According to LDA, Ba3O5Si (I4/mcm, tetragonal) has a calculated band-gap energy of 3.3 eV. According to PBE+D4, C3Ga2N6 (R-3c, rhombohedral) has a calculated band-gap energy of 1.9 eV. At the PBE0@PBE level, a sheet of PtO2 (P63mc) (2 layers) shows a calculated band-gap energy of 3.8 eV. In the lab, PtO2 (P-3m1) shows a band gap of 1.3 eV (film, optical). According to r²SCAN, the CTaTi(11-20) surface (P3m1, trigonal) (6.1 Å thick) has a calculated band-gap energy of 0.0 eV. At the PBEsol+D3(BJ) level, Cs2O (R-3m, rhombohedral) shows a calculated band-gap energy of 0.5 eV. Experimentally, Cs2O (R-3m) has a band gap of 2.1 eV (n-type, approximate). According to r²SCAN, a (100) thin film of AlCu (thickness of about 9 Å, with substitution of the outermost Al by Ti) has a calculated band-gap energy of 0.0 eV. At the HSE06@PBE level, Al4O8PbSn (Pm, monoclinic) shows a calculated band-gap energy of 4.6 eV. At the PBE0@PBE level, a nanosheet of ordered ZrSe1.5S0.5 (Cm, monoclinic) (layer count 1) shows a calculated band-gap energy of 2.0 eV. At the revPBE level, a (111) thin film of Co (thickness of about 8 Å, with substitution of the outermost Co by Pt) shows a calculated band-gap energy of 0.0 eV. At the HSE06@PBE level, AlAs2B (R3m, rhombohedral) shows a calculated band-gap energy of 1.2 eV. At the PBE level, the CuMgO2(100) surface (Pmn2_1, orthorhombic) (5.0 Å thick) shows a calculated band-gap energy of 0.0 eV. At the HSEsol level, the AsGa3PSb(100) surface (Imm2, orthorhombic) (4.0 Å thick) shows a calculated band-gap energy of 1.6 eV. According to PBEsol, the GeSc2SeTe3(010) surface (Imm2, orthorhombic) (8.6 Å thick) has a calculated band-gap energy of 0.2 eV. At the PBE level, the (100) surface of GaAl4P5 (Imm2) (3.9 Å film) shows a calculated band-gap energy of 2.2 eV. According to PBEsol, AlBN2 (P3m1, trigonal) has a calculated band-gap energy of 4.0 eV. According to HSE06@PBE, a sheet of GaAsP2Se6 (R3) (2 layers) has a calculated band-gap energy of 1.3 eV.